Calculated properties

Formula  Symmetry  Method  Volume [Å³ per atom]  observed
Ni2In3  P-3m1  DFT (r2SCAN)  18  volume 17.65 Å³/atom (diffraction)
Fe3Co6NiGa2  P-3m1  DFT (r2SCAN)  11  -